Simulation summary

We ran PET-MAD-S 1.6 (machine-learned potential) on BAlP2 in P-4m2 and found that its volume is 15.8 Å³/atom.
When B2 RuAl in Pm-3m is calculated with PW91, the volume is 13.6 Å³/atom. Measurements on it find a volume of 13.39 Å³/atom (diffraction).